Simulation summary

We ran WC on ZnRuBa2O6 (space group Fm-3m, cubic) (remark: not the ground state) and found that its magnetization M is 0.20 μB/atom.
We ran LAK on PbCrF4 (space group C2/m) and found that its magnetization M is 0.67 μB/atom.
We ran r2SCAN meta-GGA on EuLi2GeS4 (space group I-42m, tetragonal) and found that its magnetization M is 0.88 μB/atom.
When AlFeCu2O4 (space group P-3m1, trigonal) (+3% biaxial strain in the (10-10) plane, other dimensions held) is calculated with HSE06 hybrid DFT, the magnetization M is 0.12 μB/atom.
When CoPt3 (space group Pm-3m) (+0.5% uniaxial strain along [001]) is calculated with r2SCAN meta-GGA, the magnetization M is 0.76 μB/atom. In experiments on unstrained Co0.25Pt0.75 (Pm-3m), the saturation moment per atom is 0.7 μB.
We ran WC on Al3Fe2Mn (space group Cmmm, orthorhombic) and found that its magnetization M is 0.52 μB/atom.
When GaFeCr2N (space group P4/mmm, tetragonal) (-1.2% biaxial strain in the (001) plane) is calculated with PBEsol+SOC, the magnetization M is 0.28 μB/atom.
We ran WC on Pt5Cr (space group P4/mmm, tetragonal) (+1% biaxial strain in the (001) plane) (remark: doubtful) and found that its magnetization M is 0.10 μB/atom.
When AlCoIrMn (space group P4/nmm, tetragonal) is calculated with r2SCAN meta-GGA, the magnetization M is 1.18 μB/atom.
When Fe3Pb4O8Cl (space group P4/mmm, tetragonal) (at 12 GPa) is calculated with HSE06 hybrid DFT, the magnetization M is 0.69 μB/atom.
When Au5Cr2Si (space group Pbam, orthorhombic) is calculated with r2SCAN meta-GGA (remark: not the ground state), the magnetization M is 0.96 μB/atom.
When Co2USi2 (space group P4/nmm, tetragonal) is calculated with PBEsol+SOC, the magnetization M is 0.03 μB/atom.
We ran mBEEF on Al5CoPt4 (space group P4/mmm, tetragonal) and found that its magnetization M is 0.09 μB/atom.
When U3O8 (space group Cmmm) (+1.5% biaxial strain in the (010) plane) is calculated with MS1, the magnetization M is 0.18 μB/atom.
We ran SCAN on FeCo3N (space group Pm-3m) (+1.2% uniaxial strain along [110]) and found that its magnetization M is 1.59 μB/atom.
We ran HSE06 hybrid DFT on Pt9Mn2Mg (space group P4/mmm, tetragonal) and found that its magnetization M is 0.84 μB/atom.
When Pb2RuCaO6 (space group R3, rhombohedral) (R3 order with 71% unlike pairs) is calculated with r2SCAN meta-GGA, the magnetization M is 0.21 μB/atom.
When Co6InO8 (space group Fm-3m) is calculated with DFT (PBEsol), the magnetization M is 0.47 μB/atom.
When PbCuCe (space group P63/mmc, hexagonal) is calculated with DFT (PBEsol), the magnetization M is 0.31 μB/atom.
We ran AM05 on Co2NiTi (space group P4/mmm, tetragonal) (on the lattice of TiRhCo2) and found that its magnetization M is 0.44 μB/atom.
When FeCrSrP2 (space group I-4m2, tetragonal) is calculated with TPSS, the magnetization M is 0.60 μB/atom.
When Cr2Na4O5 (space group Fddd, orthorhombic) is calculated with PBE+U, the magnetization M is 0.00 μB/atom.
When CrMnF6 (space group R-3, rhombohedral) is calculated with r2SCAN-L, the magnetization M is 0.88 μB/atom.
When GaPdV6 (space group Pm-3, cubic) is calculated with DFT (PBEsol), the magnetization M is 0.07 μB/atom.
When ordered MnGa0.5Al0.5 (space group P4/mmm, tetragonal) is calculated with HSE03, the magnetization M is 1.69 μB/atom.
When Ni5Rh4Co2 (space group P-1, triclinic) is calculated with HISS, the magnetization M is 1.23 μB/atom.
When SnVS3Se (space group Pm, monoclinic) is calculated with DFT-LDA, the magnetization M is 0.12 μB/atom.
We ran HSE06 hybrid DFT on Fe6Mn (space group C2/m, monoclinic) (remark: not the ground state) and found that its magnetization M is 2.87 μB/atom.
We ran v2-sregTM on Cs2RuCl2Br4 (space group I4/mmm) and found that its magnetization M is 0.22 μB/atom.
When PdNiSr2 (space group P63/mmc, hexagonal) is calculated with r2SCAN+rVV10, the magnetization M is 0.07 μB/atom.
When Ni8Mg (space group I4/mmm, tetragonal) (spins ferromagnetic) is calculated with N12, the magnetization M is 0.35 μB/atom.
We ran HSE06+D3(BJ) on VZrHfS6 (space group R3, rhombohedral) and found that its magnetization M is 0.12 μB/atom.